First-principles data

At the GGA-PBEsol level, VTaS<sub>5</sub> (Pm) (pressure: 10 GPa) shows a D(E) averaged from about 0.2 eV below to about 0.2 eV above E<sub>F</sub> of 0.529 states/eV per atom.
At the r²SCAN level, a two-dimensional crystal of NbSTe3W shows a D(E) averaged from about 0.2 eV below to about 0.2 eV above E<sub>F</sub> of 0.620 states/eV per atom.
According to r²SCAN, TaTiGe<sub>2</sub> (Pmm2) (ε<sub>biax</sub> = +1.2% in the (001) plane) has a D(E) averaged from about 0.2 eV below to about 0.2 eV above E<sub>F</sub> of 0.410 states/eV per atom and an average v<sub>F</sub> of 6.697 10⁵ m/s.
According to RPBE, NiSi<sub>2</sub> (Fm-3m) (under uniaxial strain of +2.4% in the [001] direction, other dimensions fixed) has a D(E) averaged from about 0.2 eV below to about 0.2 eV above E<sub>F</sub> of 0.314 states/eV per atom, an average v<sub>F</sub> of 6.924 10⁵ m/s, a strain energy of 3.838 meV/atom and a uniaxial tensile stress (negative in compression) of 3.653 GPa.
At the optB88-vdW level, Ni<sub>6</sub>GeSi (P4/mmm) (ε<sub>biax</sub> = -1% in the (001) plane) (remark: doubtful) shows a D(E) averaged from about 0.2 eV below to about 0.2 eV above E<sub>F</sub> of 0.476 states/eV per atom.
At the GGA-PBEsol level, a free-standing 2D crystal of Co<sub>2</sub>AsI (remark: doubtful) shows a D(E) averaged from about 0.2 eV below to about 0.2 eV above E<sub>F</sub> of 0.941 states/eV per atom.
According to LDA (VWN), TiTaSiGe (Pmmm) has a D(E) averaged from about 0.2 eV below to about 0.2 eV above E<sub>F</sub> of 0.499 states/eV per atom.
According to GGA-PBE, Hg<sub>4</sub>PTe<sub>2</sub>Br (Pmm2) (with the lattice vectors of Cd<sub>4</sub>PTe<sub>2</sub>Br) (remark: doubtful) has a D(E) averaged from about 0.2 eV below to about 0.2 eV above E<sub>F</sub> of 0.020 states/eV per atom.
According to GGA-PBE, MgYAuIn (F-43m) has a D(E) averaged from about 0.2 eV below to about 0.2 eV above E<sub>F</sub> of 0.346 states/eV per atom and an average v<sub>F</sub> of 8.215 10⁵ m/s.
According to TPSS, AgCo (P-6m2) has a D(E) averaged from about 0.2 eV below to about 0.2 eV above E<sub>F</sub> of 0.671 states/eV per atom, an average v<sub>F</sub> of 4.741 10⁵ m/s, a spin polarisation near the Fermi level of -56.37 % and a largest local spin magnetic moment μ<sub>spin</sub> of 1.831 μB.
At the GGA-PBE level, ZrHfN<sub>2</sub> (C2/m) (shear strain of +2.4% between the [100] and [010] directions) shows a D(E) averaged from about 0.2 eV below to about 0.2 eV above E<sub>F</sub> of 0.253 states/eV per atom, a strain energy of 2.806 meV/atom and a shear stress σ<sub>s</sub> of 3.155 GPa.
According to GGA-PBE, InAuMnZr (P4mm) has a D(E) averaged from about 0.2 eV below to about 0.2 eV above E<sub>F</sub> of 0.759 states/eV per atom, an average v<sub>F</sub> of 3.370 10⁵ m/s, a spin polarisation near the Fermi level of -47.10 % and a largest local spin magnetic moment μ<sub>spin</sub> of 3.259 μB.
According to GGA-PBEsol, SnSiC<sub>2</sub> (Pmm2) (with the lattice vectors of GeSiC<sub>2</sub>) has a D(E) averaged from about 0.2 eV below to about 0.2 eV above E<sub>F</sub> of 0.196 states/eV per atom and an average v<sub>F</sub> of 8.034 10⁵ m/s.
At the LDA level, WNbSi2 (R-3m) shows a D(E) averaged from about 0.2 eV below to about 0.2 eV above E<sub>F</sub> of 0.760 states/eV per atom and an average v<sub>F</sub> of 4.676 10⁵ m/s.
In the lab, NbN (Fm-3m) shows a shear modulus of 165 GPa (Voigt average of elastic constants measured by neutron scattering), a Young's modulus of 400 GPa (sound velocity), a C11 of 608 GPa (295 K, neutron scattering) and a C12 of 134 GPa (295 K, neutron scattering). At the GGA-PBE level, NbN (Fm-3m) shows a D(E) averaged from about 0.2 eV below to about 0.2 eV above E<sub>F</sub> of 0.463 states/eV per atom, an average v<sub>F</sub> of 8.386 10⁵ m/s, a Hill-averaged shear modulus G<sub>H</sub> of 132.7 GPa, an aggregate Young's modulus Y (VRH) of 348.4 GPa, a c<sub>11</sub> of 667.4 GPa and a c<sub>12</sub> of 131.9 GPa.
At the r²SCAN+rVV10 level, Ga<sub>6</sub>AgAu (R-3m) shows a D(E) averaged from about 0.2 eV below to about 0.2 eV above E<sub>F</sub> of 0.333 states/eV per atom.
According to LDA, HfSeTe (P-6m2) (-1.5% biaxial strain in the (0001) plane) has a D(E) averaged from about 0.2 eV below to about 0.2 eV above E<sub>F</sub> of 0.389 states/eV per atom, a strain energy of 4.033 meV/atom and an average in-plane normal stress (+ tensile, − compressive) of -1.797 GPa.
According to r²SCAN+SOC, Li2IrIn (F-43m) (at 5 GPa) has a D(E) averaged from about 0.2 eV below to about 0.2 eV above E<sub>F</sub> of 0.308 states/eV per atom and an average v<sub>F</sub> of 7.733 10⁵ m/s.
According to LDA, Ti<sub>3</sub>Hf<sub>2</sub>SiCN<sub>3</sub> (Imm2) has a D(E) averaged from about 0.2 eV below to about 0.2 eV above E<sub>F</sub> of 0.412 states/eV per atom.
At the GGA-PBE level, CoRu<sub>7</sub> (Cmmm) (with the lattice vectors of Fe<sub>7</sub>Co) shows a D(E) averaged from about 0.2 eV below to about 0.2 eV above E<sub>F</sub> of 1.267 states/eV per atom, a spin polarisation near the Fermi level of -13.98 % and a largest local spin magnetic moment μ<sub>spin</sub> of 0.653 μB.
According to MS2, NbVO<sub>4</sub> (P-4m2) (with the lattice vectors of ScNbO<sub>4</sub>) has a D(E) averaged from about 0.2 eV below to about 0.2 eV above E<sub>F</sub> of 0.076 states/eV per atom, a spin polarisation near the Fermi level of 69.84 % and a largest local spin magnetic moment μ<sub>spin</sub> of 1.759 μB.
According to LDA, CdSnSSe (P4/mmm) (at 1 GPa) has a D(E) averaged from about 0.2 eV below to about 0.2 eV above E<sub>F</sub> of 0.179 states/eV per atom and an average v<sub>F</sub> of 7.765 10⁵ m/s.
According to WC, hcp Cu (P6<sub>3</sub>/mmc) (ε<sub>biax</sub> = +2% in the (11-20) plane) has a D(E) averaged from about 0.2 eV below to about 0.2 eV above E<sub>F</sub> of 0.325 states/eV per atom and an average v<sub>F</sub> of 9.700 10⁵ m/s.
Experimentally, Co (cubic close-packed (fcc), nanocrystalline, Fm-3m) has an ordered moment of 1.8 μB (film, 21.6 nm, for Co, 300 K, SQUID magnetometry). At the PW91 level, Co (Fm-3m) shows a D(E) averaged from about 0.2 eV below to about 0.2 eV above E<sub>F</sub> of 1.128 states/eV per atom, an average v<sub>F</sub> of 3.794 10⁵ m/s, a spin polarisation near the Fermi level of -73.67 % and a largest local spin magnetic moment μ<sub>spin</sub> of 1.670 μB.
According to GGA-PBE, PtCoFe<sub>6</sub> (P4/mmm) has a D(E) averaged from about 0.2 eV below to about 0.2 eV above E<sub>F</sub> of 0.581 states/eV per atom, a spin polarisation near the Fermi level of -40.80 % and a largest local spin magnetic moment μ<sub>spin</sub> of 2.755 μB.
At the revPBE level, Cr<sub>3</sub>Mo<sub>3</sub>Si<sub>2</sub> (R32) shows a D(E) averaged from about 0.2 eV below to about 0.2 eV above E<sub>F</sub> of 0.637 states/eV per atom.
At the r²SCAN level, rock-salt GeC (ε<sub>biax</sub> = -1.5% in the (001) plane) shows a D(E) averaged from about 0.2 eV below to about 0.2 eV above E<sub>F</sub> of 0.389 states/eV per atom, an average v<sub>F</sub> of 6.945 10⁵ m/s, a strain energy of 4.008 meV/atom and an average in-plane normal stress (+ tensile, − compressive) of -4.860 GPa.
According to GGA-PBEsol, orthorhombic PtSi (ε<sub>biax</sub> = -3.6% in the (001) plane) has a D(E) averaged from about 0.2 eV below to about 0.2 eV above E<sub>F</sub> of 0.265 states/eV per atom, a strain energy of 36.93 meV/atom and an average in-plane normal stress (+ tensile, − compressive) of -11.15 GPa.
At the GGA-PBEsol level, γ-CuTi (P4/nmm) (pressure: 4 GPa) shows a D(E) averaged from about 0.2 eV below to about 0.2 eV above E<sub>F</sub> of 0.600 states/eV per atom and an average v<sub>F</sub> of 3.819 10⁵ m/s.
According to GGA-PBEsol, NaLiAu2Ge2 (Imm2) has a D(E) averaged from about 0.2 eV below to about 0.2 eV above E<sub>F</sub> of 0.261 states/eV per atom.
According to revTPSS, PbLi<sub>3</sub> (Fm-3m) (with the lattice vectors of Li<sub>3</sub>Au) has a D(E) averaged from about 0.2 eV below to about 0.2 eV above E<sub>F</sub> of 0.266 states/eV per atom and an average v<sub>F</sub> of 9.490 10⁵ m/s.
In experiments on Ge (Fd-3m), the Young's modulus is 141 GPa (single crystal). In experiments on Ge (diamond, Fd-3m), the shear modulus is 56.6 GPa (isotropic polycrystal average). At the GGA-PBE level, simple cubic Ge shows a D(E) averaged from about 0.2 eV below to about 0.2 eV above E<sub>F</sub> of 0.483 states/eV per atom, an average v<sub>F</sub> of 13.88 10⁵ m/s, a Hill-averaged shear modulus G<sub>H</sub> of 23.80 GPa, an aggregate Young's modulus Y (VRH) of 63.92 GPa, a c<sub>11</sub> of 141.6 GPa and a c<sub>12</sub> of 30.78 GPa.